Relaxed structures from a DFT study of Cd on Ta's site in LiTaO3 (R3c)

They can include metastable forms and reference structures, such as a clean host or a free molecule. Learned potentials proposed many of the starting structures, and made any amorphous part.

A periodic cell (CdLi16O48Ta15, charge -3), relaxed in r2SCAN with forces of up to 0.57 eV/Å left:
80
Lattice="5.1374 -8.8982 0 -5.1374 -8.8982 0 -5.1374 -2.9661 -9.201" pbc="T T T"
Li -5.156 -11.817 -9.193
Li -2.595 -7.458 -9.194
Li -7.65 -7.418 -9.19
Li -0.001 -11.86 -8.941
Ta -5.137 -14.832 -8.48
Ta -7.713 -10.365 -8.478
Ta -2.577 -10.394 -8.474
Ta -5.119 -5.933 -8.479
O -4.216 -19.341 -7.656
O -1.686 -11.778 -7.657
O -4.361 -4.474 -7.652
O -4.146 -16.163 -7.522
O -6.784 -15.017 -7.521
O -1.652 -15.049 -7.524
O -4.472 -13.303 -7.528
O -6.69 -11.701 -7.52
O -4.24 -10.571 -7.527
O -7.032 -8.834 -7.531
O -1.924 -8.837 -7.53
O -4.131 -7.286 -7.527
Li -5.136 -8.894 -6.909
Li -2.458 -13.334 -6.822
Li -0.04 -8.99 -6.818
Li -2.623 -4.364 -6.811
Ta -2.594 -16.304 -6.179
Ta -5.128 -11.896 -6.179
Ta -2.548 -7.397 -6.175
Cd 0.001 -11.862 -6.109
O -3.564 -17.655 -5.227
O -3.296 -14.838 -5.209
O -1.127 -13.454 -5.178
O -6.054 -13.23 -5.208
O -3.479 -12.055 -5.22
O -5.758 -10.34 -5.214
O -0.811 -10.104 -5.164
O -3.571 -8.717 -5.21
O -6.076 -7.633 -5.21
O -0.926 -7.53 -5.205
O -3.228 -5.88 -5.227
O -3.203 -3.147 -5.167
Li -2.556 -19.265 -4.58
Li -2.58 -10.374 -4.571
Li -5.125 -5.941 -4.582
Li 0.003 -5.93 -4.466
Ta -2.495 -13.358 -3.914
Ta -0.041 -8.956 -3.914
Ta -5.138 -8.899 -3.897
Ta -2.591 -4.38 -3.904
O -1.643 -18.008 -2.926
O -4.224 -13.563 -2.95
O 0.9 -13.539 -2.932
O -1.901 -11.806 -2.931
O -4.128 -10.216 -2.928
O 1.01 -10.248 -2.93
O -4.494 -7.363 -2.933
O 0.651 -7.365 -2.946
O -1.554 -5.785 -2.95
O -1.603 -14.693 -2.832
O -1.646 -9.061 -2.83
O -1.872 -2.941 -2.833
Li 0.003 -11.863 -2.285
Li -2.527 -7.355 -2.229
Li 2.504 -7.405 -2.225
Li 0.037 -3.021 -2.228
Ta 0 -14.846 -1.581
Ta -2.573 -10.371 -1.58
Ta 2.581 -10.381 -1.578
Ta 0 -5.934 -1.649
O -3.568 -11.75 -0.683
O 1.887 -8.832 -0.683
O -1.009 -7.255 -0.657
O -3.451 -6.11 -0.682
O 1.646 -6.147 -0.653
O -0.638 -4.406 -0.654
O -0.984 -16.154 -0.614
O -0.634 -13.297 -0.615
O 1.566 -11.7 -0.61
O -0.924 -10.592 -0.607
O -3.223 -8.866 -0.611
O -0.928 -1.675 -0.606

A periodic cell (CdLi16O48Ta15, charge -1, atomic moments summing to 1.8 μB), relaxed in r2SCAN with forces of up to 0.29 eV/Å left:
80
Lattice="5.1374 -8.8982 0 -5.1374 -8.8982 0 -5.1374 -2.9661 -9.201" pbc="T T T"
Li -5.136 -11.853 -9.179
Li -7.682 -7.412 -9.178
Li -2.574 -7.424 -9.178
Li 0.005 -11.867 -9.033
Ta -5.137 -14.833 -8.476
Ta -7.699 -10.365 -8.488
Ta -2.583 -10.39 -8.482
Ta -5.124 -5.942 -8.481
O -4.235 -19.361 -7.641
O -1.663 -11.785 -7.635
O -4.367 -4.45 -7.636
O -4.13 -16.148 -7.513
O -6.782 -15.041 -7.514
O -1.631 -15.035 -7.513
O -4.496 -13.296 -7.519
O -6.714 -11.69 -7.508
O -4.238 -10.579 -7.526
O -1.923 -8.863 -7.515
O -7.037 -8.831 -7.531
O -4.126 -7.282 -7.525
Li -5.134 -8.896 -6.881
Li -2.511 -13.352 -6.831
Li -0.024 -8.942 -6.83
Li -2.592 -4.401 -6.828
Ta -2.572 -16.321 -6.182
Ta -5.129 -11.873 -6.18
Cd 0.002 -11.864 -6.213
Ta -2.568 -7.413 -6.179
O -3.564 -17.645 -5.214
O -3.231 -14.8 -5.216
O -1.087 -13.376 -5.201
O -6.109 -13.199 -5.207
O -3.491 -12.059 -5.207
O -5.77 -10.331 -5.216
O -0.776 -10.152 -5.214
O -3.571 -8.732 -5.211
O -6.062 -7.627 -5.211
O -0.923 -7.593 -5.206
O -3.217 -5.888 -5.215
O -3.278 -3.151 -5.203
Li -2.553 -19.257 -4.575
Li -2.586 -10.378 -4.57
Li -5.118 -5.947 -4.589
Li 0.011 -5.936 -4.519
Ta -2.549 -13.34 -3.872
Ta -5.138 -8.9 -3.883
Ta 0.002 -8.912 -3.863
Ta -2.582 -4.439 -3.867
O -1.649 -18.01 -2.924
O -1.594 -14.676 -2.865
O -4.236 -13.557 -2.938
O 0.905 -13.536 -2.931
O -1.899 -11.806 -2.934
O -4.125 -10.216 -2.921
O 1 -10.245 -2.932
O -1.637 -9.079 -2.873
O -4.497 -7.36 -2.928
O 0.659 -7.35 -2.936
O -1.562 -5.79 -2.925
O -1.899 -2.934 -2.876
Li 0.003 -11.865 -2.251
Li -2.554 -7.399 -2.253
Li 2.546 -7.415 -2.252
Li 0.019 -2.986 -2.244
Ta -0.008 -14.847 -1.575
Ta -2.572 -10.373 -1.573
Ta 2.586 -10.389 -1.57
Ta 0 -5.931 -1.604
O -3.565 -11.735 -0.659
O 1.901 -8.843 -0.66
O -3.471 -6.116 -0.654
O -1.003 -16.154 -0.622
O -0.637 -13.298 -0.615
O 1.565 -11.701 -0.612
O -0.924 -10.589 -0.607
O -3.21 -8.848 -0.626
O -1.001 -7.26 -0.639
O 1.646 -6.14 -0.634
O -0.642 -4.401 -0.638
O -0.92 -1.69 -0.618

A periodic cell (CdLi16O48Ta15, charge +1), relaxed in r2SCAN with forces of up to 0.31 eV/Å left:
80
Lattice="5.1374 -8.8982 0 -5.1374 -8.8982 0 -5.1374 -2.9661 -9.201" pbc="T T T"
Li -2.664 -16.352 -9.161
Li -7.652 -16.211 -9.139
Li -5.154 -11.829 -9.095
Ta -2.591 -10.222 -8.615
Ta -5.222 -6.241 -8.602
O -0.559 -12.612 -8.527
Ta -5.102 -14.827 -8.427
Ta -7.693 -10.39 -8.412
O -1.635 -12.055 -7.796
O -4.138 -19.432 -7.5
O -4.102 -16.174 -7.499
O -6.774 -15.029 -7.482
O -1.602 -15.023 -7.455
O -6.607 -11.704 -7.48
O -4.069 -10.655 -7.475
O -6.996 -8.842 -7.465
O -1.902 -8.849 -7.492
O -4.136 -7.273 -7.471
O -4.428 -13.338 -7.45
Li 0.013 -8.984 -6.936
Li -5.097 -8.982 -6.845
Li -2.512 -13.465 -6.688
Li -7.454 -13.278 -6.622
Ta -2.574 -16.339 -6.142
Ta -5.044 -11.902 -6.148
Ta -2.536 -7.367 -6.13
Cd 0.04 -11.847 -6.042
O -3.576 -17.668 -5.19
O -3.242 -14.838 -5.166
O -5.699 -10.341 -5.2
O -0.881 -10.116 -5.184
O -3.551 -8.7 -5.168
O -3.209 -5.852 -5.21
O -3.173 -3.188 -5.153
O -1.077 -13.396 -5.141
O -6.024 -13.206 -5.142
O -3.437 -12.069 -5.141
O -6.073 -7.623 -5.128
O -0.906 -7.491 -5.148
Li -7.643 -10.359 -4.802
Li -5.08 -14.779 -4.568
Li -5.112 -5.923 -4.553
Li -2.626 -10.388 -4.535
Ta -0.121 -8.938 -3.991
Ta -2.469 -13.391 -3.862
Ta -5.113 -8.892 -3.896
Ta -2.549 -4.363 -3.839
O 0.925 -10.301 -2.953
O -1.615 -18.055 -2.87
O -4.209 -13.592 -2.883
O 0.931 -13.553 -2.887
O 0.722 -7.42 -2.894
O -1.546 -5.835 -2.909
O -1.553 -14.71 -2.809
O -1.953 -11.84 -2.802
O -4.137 -10.19 -2.824
O -1.633 -9.079 -2.801
O -4.499 -7.434 -2.789
Li -5.049 -11.892 -2.672
O -1.844 -2.949 -2.725
Li -2.513 -16.346 -2.476
Li -0.063 -11.918 -2.217
Li -2.564 -7.403 -2.153
Ta -0.003 -6.087 -1.759
Ta 2.351 -10.343 -1.695
Ta 0.042 -14.786 -1.546
Ta -2.518 -10.358 -1.53
Li -5.023 -8.753 -0.991
O 1.901 -8.816 -0.682
O -0.97 -16.143 -0.573
O -0.63 -13.283 -0.571
O 1.551 -11.7 -0.594
O -3.163 -8.822 -0.589
O -0.951 -7.259 -0.594
O -3.459 -6.134 -0.587
O 1.64 -6.056 -0.557
O -0.729 -4.489 -0.594
O -0.903 -10.587 -0.542
O -0.995 -1.656 -0.499
O -3.63 -11.564 -0.403

A periodic cell (CdLi16O48Ta15, charge +1, atomic moments summing to 1.7 μB), relaxed in r2SCAN with forces of up to 0.42 eV/Å left:
80
Lattice="5.1374 -8.8982 0 -5.1374 -8.8982 0 -5.1374 -2.9661 -9.201" pbc="T T T"
Li -2.677 -16.323 -9.156
Li -0.09 -11.739 -9.176
Li -5.119 -11.911 -9.147
Li -2.569 -7.402 -9.128
Ta -5.257 -6.187 -8.68
Ta -5.172 -14.828 -8.463
Ta -7.714 -10.377 -8.456
Ta -2.566 -10.361 -8.473
O -4.251 -19.283 -7.69
O -1.591 -11.723 -7.653
O -1.726 -15.126 -7.626
O -4.16 -16.131 -7.491
O -6.812 -15.012 -7.507
O -4.505 -13.275 -7.535
O -6.727 -11.698 -7.452
O -4.224 -10.57 -7.509
O -7.038 -8.853 -7.498
O -1.911 -8.828 -7.524
O -4.145 -7.271 -7.537
O -4.637 -4.803 -7.069
Li -2.535 -13.364 -7.042
Li -0.021 -8.826 -6.867
Li -5.13 -8.901 -6.821
Li -2.492 -4.443 -6.701
Ta -2.567 -16.32 -6.183
Ta -5.102 -11.847 -6.201
Cd 0.028 -11.579 -6.15
Ta -2.555 -7.416 -6.16
O -0.349 -13.717 -5.998
O -3.393 -12.101 -5.255
O -3.591 -17.619 -5.215
O -3.098 -14.706 -5.23
O -6.085 -13.167 -5.184
O -5.729 -10.34 -5.193
O -3.582 -8.718 -5.209
O -6.06 -7.633 -5.212
O -0.911 -7.562 -5.205
O -3.136 -5.897 -5.157
O -3.2 -3.14 -5.231
O -0.888 -10.118 -5.062
Li -0.043 -5.955 -4.611
Li -2.525 -19.221 -4.544
Li -2.662 -10.382 -4.53
Li -5.013 -6.064 -4.46
Ta -5.14 -8.888 -3.873
Ta -0.05 -8.932 -3.885
Ta -2.746 -13.325 -3.785
Ta -2.527 -4.44 -3.814
O -1.51 -14.575 -3.029
O 0.925 -13.485 -2.952
O 0.706 -7.305 -2.958
O -1.628 -18.011 -2.898
O -1.932 -11.809 -2.942
O -4.106 -10.203 -2.919
O 1.017 -10.216 -2.918
O -4.502 -7.331 -2.941
O -1.527 -5.806 -2.917
O -4.288 -13.467 -2.835
O -1.633 -9.022 -2.765
O -1.882 -2.923 -2.838
Li -2.51 -16.302 -2.285
Li -5.154 -11.756 -2.332
Li -2.618 -7.367 -2.277
Li -0.025 -11.828 -2.24
Ta 0.003 -14.796 -1.589
Ta 2.546 -10.366 -1.556
Ta -2.575 -10.335 -1.554
Ta 0.005 -6.119 -1.614
O -1.061 -16.093 -0.708
O -3.463 -6.128 -0.697
O -0.766 -4.52 -0.654
O -0.645 -13.277 -0.62
O -3.626 -11.682 -0.573
O 1.54 -11.684 -0.607
O -0.94 -10.596 -0.602
O 1.901 -8.823 -0.641
O -0.997 -7.338 -0.611
O 1.624 -6.096 -0.615
O -0.926 -1.696 -0.552
O -3.269 -8.894 -0.535

A periodic cell (CdLi16O48Ta15, charge +3), relaxed in r2SCAN with forces of up to 0.25 eV/Å left:
80
Lattice="5.1374 -8.8982 0 -5.1374 -8.8982 0 -5.1374 -2.9661 -9.201" pbc="T T T"
Li -2.682 -16.332 -9.173
Li -7.639 -16.205 -9.101
Li -5.124 -11.872 -9.093
O -0.526 -12.61 -8.593
Ta -2.595 -10.234 -8.618
Ta -5.207 -6.27 -8.598
Ta -5.106 -14.829 -8.421
Ta -7.669 -10.391 -8.423
O -1.553 -12.036 -7.769
O -4.166 -19.428 -7.453
O -4.085 -16.152 -7.481
O -6.776 -15.056 -7.478
O -6.651 -11.696 -7.464
O -4.093 -10.656 -7.48
O -1.905 -8.877 -7.484
O -6.988 -8.843 -7.471
O -4.124 -7.304 -7.471
O -1.569 -15.02 -7.442
O -4.463 -13.325 -7.437
Li -5.134 -17.824 -6.928
Li -5.081 -8.978 -6.811
Li -2.536 -13.474 -6.738
Li -7.434 -13.344 -6.664
Ta -2.537 -16.358 -6.158
Ta -5.041 -11.863 -6.148
Cd 0.071 -11.832 -6.094
Ta -2.54 -7.399 -6.13
O -3.176 -3.257 -5.284
O -3.563 -17.641 -5.175
O -3.13 -14.773 -5.186
O -5.719 -10.328 -5.2
O -0.867 -10.14 -5.193
O -3.548 -8.726 -5.158
O -0.897 -7.502 -5.152
O -3.206 -5.888 -5.187
O -0.999 -13.293 -5.148
O -6.072 -13.168 -5.132
O -3.445 -12.058 -5.134
O -6.06 -7.621 -5.115
Li -7.647 -10.372 -4.725
Li -5.049 -14.791 -4.61
Li -5.104 -5.939 -4.56
Li -2.619 -10.377 -4.51
Ta -0.127 -8.938 -3.99
Ta -5.103 -8.899 -3.886
Ta -2.522 -13.338 -3.824
Ta -2.554 -4.453 -3.808
O 0.93 -10.291 -2.961
O -1.608 -18.068 -2.854
O -4.216 -13.582 -2.898
O 0.929 -13.549 -2.885
O 0.708 -7.405 -2.9
O -1.559 -5.831 -2.882
O -1.552 -14.675 -2.846
O -1.939 -11.819 -2.806
O -4.138 -10.192 -2.805
O -1.638 -9.08 -2.808
O -4.51 -7.428 -2.779
O -1.898 -2.953 -2.786
Li -2.498 -16.354 -2.631
Li -5.097 -11.88 -2.619
Li -0.058 -11.906 -2.191
Li -2.591 -7.436 -2.194
Ta 2.341 -10.345 -1.696
Ta 0.017 -6.105 -1.711
Ta 0.008 -14.785 -1.54
Ta -2.526 -10.352 -1.508
Li -5.026 -8.729 -1.038
O 1.899 -8.829 -0.651
O -0.991 -16.137 -0.586
O -0.641 -13.282 -0.568
O 1.535 -11.702 -0.601
O -3.167 -8.805 -0.58
O -0.959 -7.266 -0.571
O 1.633 -6.044 -0.551
O -0.733 -4.487 -0.622
O -0.911 -10.582 -0.532
O -3.495 -6.14 -0.537
O -3.633 -11.566 -0.403
O -1.031 -1.68 -0.448

A periodic cell (CdLi16O48Ta15, charge +3, atomic moments summing to 1.7 μB), relaxed in r2SCAN with forces of up to 0.16 eV/Å left:
80
Lattice="5.1374 -8.8982 0 -5.1374 -8.8982 0 -5.1374 -2.9661 -9.201" pbc="T T T"
Li -2.682 -16.337 -9.18
Li -7.634 -16.203 -9.105
Li -5.141 -11.877 -9.088
O -0.556 -12.586 -8.565
Ta -2.597 -10.229 -8.611
Ta -5.198 -6.268 -8.599
Ta -5.106 -14.833 -8.432
Ta -7.699 -10.377 -8.42
O -1.613 -12.039 -7.788
O -4.156 -19.38 -7.501
O -4.07 -16.137 -7.48
O -6.77 -15.059 -7.482
O -6.655 -11.687 -7.461
O -4.099 -10.641 -7.475
O -1.898 -8.877 -7.477
O -6.986 -8.813 -7.479
O -4.116 -7.302 -7.467
O -1.531 -14.969 -7.397
O -4.483 -13.315 -7.449
Li -5.126 -17.819 -6.915
Li -2.607 -13.46 -6.773
Li -5.086 -8.968 -6.818
Li -7.442 -13.348 -6.691
Ta -2.527 -16.355 -6.156
Ta -5.053 -11.85 -6.166
Cd 0.059 -11.842 -6.144
Ta -2.542 -7.396 -6.13
O -3.13 -3.208 -5.261
O -3.552 -17.619 -5.167
O -3.134 -14.757 -5.187
O -3.443 -12.087 -5.159
O -5.715 -10.328 -5.193
O -0.827 -10.184 -5.169
O -3.533 -8.732 -5.154
O -0.895 -7.518 -5.16
O -3.188 -5.874 -5.189
O -0.972 -13.418 -5.147
O -6.099 -13.151 -5.129
O -6.047 -7.635 -5.119
Li -7.639 -10.339 -4.728
Li -5.081 -14.789 -4.629
Li -2.603 -10.409 -4.524
Li -5.065 -6.014 -4.511
Ta -0.122 -8.943 -3.991
Ta -5.096 -8.906 -3.888
Ta -2.599 -13.377 -3.783
Ta -2.535 -4.458 -3.779
O 0.94 -10.287 -2.954
O -4.255 -13.555 -2.88
O 0.895 -13.527 -2.938
O 0.723 -7.389 -2.902
O -1.556 -5.847 -2.881
O -1.587 -18.076 -2.838
O -1.576 -14.674 -2.826
O -1.934 -11.837 -2.845
O -4.13 -10.201 -2.809
O -1.63 -9.078 -2.807
O -4.509 -7.421 -2.792
O -1.896 -2.97 -2.753
Li -5.117 -11.855 -2.626
Li -2.492 -16.365 -2.54
Li -0.063 -11.899 -2.192
Li -2.597 -7.437 -2.19
Ta 2.347 -10.34 -1.685
Ta 0.007 -6.128 -1.685
Ta 0.018 -14.787 -1.539
Ta -2.522 -10.35 -1.524
Li -5.034 -8.747 -1.038
O 1.89 -8.81 -0.667
O -0.987 -16.132 -0.591
O -0.633 -13.28 -0.573
O 1.547 -11.699 -0.591
O -3.163 -8.819 -0.581
O -0.948 -7.288 -0.578
O -3.467 -6.125 -0.601
O 1.639 -6.038 -0.555
O -0.738 -4.491 -0.6
O -0.91 -10.593 -0.546
O -3.625 -11.575 -0.411
O -1.018 -1.661 -0.433

A periodic cell (CdLi16O48Ta15, charge -2, atomic moments summing to 0.9 μB), relaxed in r2SCAN with forces of up to 0.34 eV/Å left:
80
Lattice="5.1374 -8.8982 0 -5.1374 -8.8982 0 -5.1374 -2.9661 -9.201" pbc="T T T"
Li -5.146 -11.85 -9.19
Li -7.662 -7.419 -9.18
Li -2.581 -7.441 -9.189
Li 0.005 -11.88 -8.987
Ta -5.136 -14.84 -8.478
Ta -7.702 -10.375 -8.485
Ta -2.573 -10.395 -8.472
Ta -5.11 -5.948 -8.49
O -4.352 -4.486 -7.67
O -4.224 -19.367 -7.639
O -1.659 -11.788 -7.631
O -4.137 -16.165 -7.52
O -1.639 -15.056 -7.525
O -6.782 -15.037 -7.523
O -4.485 -13.306 -7.522
O -6.701 -11.703 -7.513
O -4.233 -10.582 -7.523
O -1.917 -8.86 -7.518
O -7.034 -8.845 -7.53
O -4.121 -7.298 -7.531
Li -5.131 -8.896 -6.896
Li -2.48 -13.362 -6.834
Li -0.033 -8.974 -6.805
Li -2.61 -4.392 -6.834
Ta -2.578 -16.316 -6.186
Ta -5.122 -11.887 -6.178
Cd 0 -11.863 -6.168
Ta -2.55 -7.406 -6.174
O -3.559 -17.645 -5.221
O -3.247 -14.811 -5.222
O -1.086 -13.402 -5.183
O -6.092 -13.21 -5.206
O -3.484 -12.059 -5.213
O -5.766 -10.34 -5.219
O -0.789 -10.113 -5.17
O -3.569 -8.725 -5.209
O -6.064 -7.634 -5.214
O -0.926 -7.529 -5.204
O -3.23 -5.883 -5.222
O -3.252 -3.16 -5.206
Li -2.578 -10.367 -4.57
Li 2.57 -10.359 -4.58
Li -5.123 -5.956 -4.595
Li 0.021 -5.93 -4.496
Ta -2.52 -13.349 -3.892
Ta -0.044 -8.955 -3.912
Ta -5.138 -8.904 -3.892
Ta -2.586 -4.436 -3.873
O -4.229 -13.563 -2.951
O -1.643 -18.013 -2.926
O -1.599 -14.692 -2.854
O 0.904 -13.541 -2.928
O -1.897 -11.813 -2.931
O -4.123 -10.221 -2.931
O 1.009 -10.243 -2.924
O -4.496 -7.364 -2.93
O 0.649 -7.354 -2.944
O -1.566 -5.79 -2.932
O -1.892 -2.943 -2.872
O -1.647 -9.071 -2.835
Li -0.002 -11.863 -2.26
Li -2.544 -7.389 -2.229
Li 2.521 -7.421 -2.245
Li 0.027 -3.008 -2.239
Ta -0.009 -14.856 -1.577
Ta -2.573 -10.377 -1.577
Ta 2.578 -10.39 -1.581
Ta 0.014 -5.954 -1.628
O -3.564 -11.763 -0.695
O 1.906 -8.846 -0.656
O -3.466 -6.123 -0.663
O -0.64 -4.422 -0.66
O -0.992 -16.163 -0.615
O -0.635 -13.305 -0.618
O 1.567 -11.709 -0.612
O -0.923 -10.6 -0.607
O -3.218 -8.864 -0.615
O -1.003 -7.265 -0.642
O 1.655 -6.151 -0.637
O -0.925 -1.699 -0.625

A periodic cell (CdLi16O48Ta15, atomic moments summing to 0.9 μB), relaxed in r2SCAN with forces of up to 0.37 eV/Å left:
80
Lattice="5.1374 -8.8982 0 -5.1374 -8.8982 0 -5.1374 -2.9661 -9.201" pbc="T T T"
Li -5.131 -11.874 -9.167
Li -7.696 -7.419 -9.169
Li -2.559 -7.413 -9.183
Li 0.013 -11.872 -9.078
Ta -5.136 -14.836 -8.47
Ta -7.686 -10.377 -8.494
Ta -2.59 -10.363 -8.492
Ta -5.11 -5.953 -8.491
O -4.348 -4.463 -7.661
O -4.249 -19.368 -7.649
O -1.641 -11.804 -7.637
O -4.118 -16.145 -7.509
O -6.775 -15.057 -7.509
O -1.613 -15.035 -7.508
O -4.503 -13.296 -7.512
O -6.718 -11.691 -7.503
O -4.227 -10.584 -7.521
O -1.909 -8.88 -7.506
O -7.039 -8.838 -7.533
O -4.114 -7.299 -7.53
Li -5.135 -8.901 -6.869
Li -2.531 -13.371 -6.834
Li -0.011 -8.927 -6.818
Li -2.573 -4.416 -6.845
Cd 0.004 -11.872 -6.254
Ta -2.558 -16.332 -6.186
Ta -5.127 -11.864 -6.175
Ta -2.578 -7.416 -6.177
O -3.559 -17.64 -5.207
O -3.197 -14.784 -5.223
O -1.087 -13.36 -5.222
O -6.142 -13.184 -5.213
O -3.497 -12.06 -5.198
O -5.773 -10.327 -5.218
O -0.768 -10.146 -5.228
O -3.57 -8.738 -5.208
O -6.054 -7.63 -5.21
O -0.924 -7.607 -5.205
O -3.22 -5.893 -5.209
O -3.325 -3.158 -5.226
Li -2.555 -19.253 -4.579
Li -2.588 -10.373 -4.553
Li -5.132 -5.956 -4.591
Li 0.013 -5.926 -4.541
Ta -2.572 -13.334 -3.853
Ta -5.137 -8.904 -3.874
Ta 0.003 -8.904 -3.854
Ta -2.59 -4.469 -3.862
O -1.649 -18.013 -2.916
O -1.595 -14.672 -2.871
O -4.249 -13.561 -2.941
O 0.898 -13.538 -2.93
O -1.888 -11.81 -2.938
O -4.121 -10.221 -2.921
O 0.997 -10.239 -2.921
O -1.635 -9.089 -2.876
O -4.5 -7.36 -2.922
O 0.66 -7.344 -2.927
O -1.57 -5.794 -2.918
O -1.916 -2.937 -2.904
Li -2.57 -7.416 -2.254
Li 2.563 -7.421 -2.265
Li 0.011 -2.977 -2.267
Li 0.005 -11.865 -2.233
Ta -0.019 -14.85 -1.576
Ta -2.568 -10.377 -1.569
Ta 2.594 -10.413 -1.58
Ta 0.002 -5.938 -1.595
O -3.555 -11.745 -0.67
O -1.009 -16.161 -0.622
O -0.633 -13.305 -0.611
O 1.568 -11.71 -0.611
O -0.92 -10.596 -0.605
O 1.928 -8.863 -0.619
O -3.201 -8.845 -0.631
O -0.994 -7.268 -0.632
O -3.475 -6.124 -0.641
O 1.652 -6.145 -0.627
O -0.643 -4.413 -0.64
O -0.914 -1.713 -0.634

A periodic cell (CdLi16O48Ta15, charge +2, atomic moments summing to 0.9 μB), relaxed in r2SCAN with forces of up to 0.33 eV/Å left:
80
Lattice="5.1374 -8.8982 0 -5.1374 -8.8982 0 -5.1374 -2.9661 -9.201" pbc="T T T"
Li -2.666 -16.342 -9.162
Li -7.639 -16.2 -9.133
Li -5.133 -11.852 -9.101
O -0.537 -12.609 -8.553
Ta -2.587 -10.229 -8.614
Ta -5.208 -6.25 -8.613
Ta -5.097 -14.825 -8.43
Ta -7.685 -10.392 -8.417
O -1.596 -12.043 -7.786
O -4.142 -19.431 -7.479
O -4.086 -16.159 -7.496
O -6.768 -15.038 -7.486
O -1.58 -15.02 -7.464
O -4.442 -13.327 -7.45
O -6.623 -11.697 -7.476
O -4.074 -10.653 -7.482
O -1.892 -8.863 -7.493
O -6.989 -8.839 -7.475
O -4.121 -7.281 -7.481
Li 0.015 -8.955 -6.917
Li -5.088 -8.972 -6.833
Li -2.514 -13.471 -6.714
Li -7.436 -13.317 -6.649
Ta -2.547 -16.348 -6.158
Ta -5.041 -11.882 -6.153
Cd 0.058 -11.84 -6.077
Ta -2.531 -7.384 -6.138
O -3.563 -17.648 -5.19
O -3.168 -14.792 -5.189
O -1.031 -13.356 -5.161
O -5.708 -10.334 -5.203
O -0.862 -10.128 -5.19
O -3.542 -8.712 -5.174
O -0.891 -7.495 -5.163
O -3.197 -5.872 -5.2
O -3.175 -3.226 -5.227
O -6.042 -13.183 -5.136
O -3.439 -12.062 -5.137
O -6.051 -7.622 -5.142
Li -7.648 -10.362 -4.787
Li -5.055 -14.785 -4.604
Li -5.098 -5.939 -4.561
Li -2.617 -10.376 -4.525
Ta -0.12 -8.937 -3.996
Ta -5.106 -8.889 -3.9
Ta -2.501 -13.367 -3.833
Ta -2.544 -4.42 -3.821
O 0.936 -10.294 -2.965
O -1.601 -18.055 -2.864
O -4.204 -13.583 -2.892
O 0.937 -13.546 -2.892
O 0.723 -7.407 -2.904
O -1.547 -5.831 -2.9
O -1.548 -14.691 -2.833
O -1.934 -11.829 -2.817
O -4.127 -10.186 -2.828
O -1.63 -9.075 -2.81
O -4.497 -7.423 -2.799
O -1.866 -2.951 -2.767
Li -5.07 -11.874 -2.711
Li -2.496 -16.349 -2.463
Li -0.054 -11.908 -2.203
Li -2.577 -7.42 -2.176
Ta 2.353 -10.342 -1.704
Ta 0.013 -6.104 -1.733
Ta 0.035 -14.787 -1.544
Ta -2.517 -10.35 -1.526
Li -5.03 -8.757 -1.02
O 1.908 -8.816 -0.68
O -0.98 -16.142 -0.595
O -0.627 -13.281 -0.576
O 1.552 -11.697 -0.603
O -3.163 -8.814 -0.591
O -0.95 -7.263 -0.587
O -3.468 -6.136 -0.576
O 1.646 -6.055 -0.563
O -0.724 -4.491 -0.613
O -0.9 -10.583 -0.547
O -0.995 -1.655 -0.487
O -3.619 -11.568 -0.416

A periodic cell (CdLi16O48Ta15, charge +3, net moment 2 μB), relaxed in HSE06 with forces of up to 0.31 eV/Å left:
80
Lattice="5.1374 -8.8982 0 -5.1374 -8.8982 0 -5.1374 -2.9661 -9.201" pbc="T T T"
Li -2.687 -16.348 -9.196
Li -7.632 -16.201 -9.114
Li -5.159 -11.888 -9.11
O -0.593 -12.595 -8.594
Ta -2.591 -10.239 -8.609
Ta -5.197 -6.278 -8.595
Ta -5.109 -14.844 -8.44
Ta -7.711 -10.372 -8.414
O -1.631 -12.071 -7.829
O -4.151 -19.371 -7.51
O -4.06 -16.117 -7.484
O -6.768 -15.085 -7.488
O -4.527 -13.321 -7.452
O -6.656 -11.672 -7.457
O -4.086 -10.656 -7.476
O -1.905 -8.904 -7.469
O -7 -8.812 -7.482
O -4.111 -7.297 -7.466
O -1.506 -14.971 -7.383
Li -5.115 -17.817 -6.939
Li -2.659 -13.485 -6.834
Li -5.096 -8.965 -6.834
Li -7.402 -13.377 -6.703
Ta -2.524 -16.348 -6.151
Ta -5.054 -11.843 -6.176
Cd 0.034 -11.807 -6.171
Ta -2.541 -7.399 -6.127
O -3.554 -17.597 -5.164
O -3.12 -14.75 -5.195
O -3.442 -12.115 -5.178
O -5.701 -10.326 -5.194
O -0.897 -7.522 -5.158
O -3.165 -5.867 -5.199
O -3.122 -3.159 -5.204
O -0.886 -13.389 -5.074
O -6.133 -13.124 -5.137
O -0.809 -10.175 -5.139
O -3.532 -8.716 -5.143
O -6.054 -7.646 -5.117
Li -5.074 -14.803 -4.663
Li -7.618 -10.287 -4.708
Li -2.593 -10.425 -4.541
Li -5.04 -6.042 -4.512
Ta -0.121 -8.935 -3.983
Ta -5.092 -8.908 -3.889
Ta -2.619 -13.388 -3.775
Ta -2.508 -4.469 -3.749
O 0.957 -10.275 -2.954
O -4.26 -13.552 -2.874
O 0.902 -13.537 -2.949
O 0.723 -7.381 -2.894
O -1.555 -5.849 -2.867
O -1.581 -18.092 -2.842
O -1.59 -14.663 -2.819
O -1.97 -11.833 -2.849
O -4.139 -10.189 -2.8
O -1.621 -9.081 -2.796
O -4.524 -7.412 -2.809
O -1.892 -2.99 -2.715
Li -5.116 -11.85 -2.61
Li -2.484 -16.375 -2.529
Li -0.085 -11.9 -2.22
Li -2.603 -7.448 -2.182
Ta 2.341 -10.334 -1.681
Ta 0.018 -6.138 -1.67
Ta 0.02 -14.785 -1.549
Ta -2.527 -10.351 -1.523
Li -5.027 -8.737 -1.027
O 1.886 -8.807 -0.688
O -0.994 -16.118 -0.6
O -0.621 -13.285 -0.578
O 1.542 -11.682 -0.583
O -0.926 -10.614 -0.552
O -3.151 -8.813 -0.589
O -0.942 -7.279 -0.568
O -3.473 -6.131 -0.616
O -0.726 -4.5 -0.585
O 1.636 -6.048 -0.543
O -3.644 -11.562 -0.404
O -1.033 -1.656 -0.395
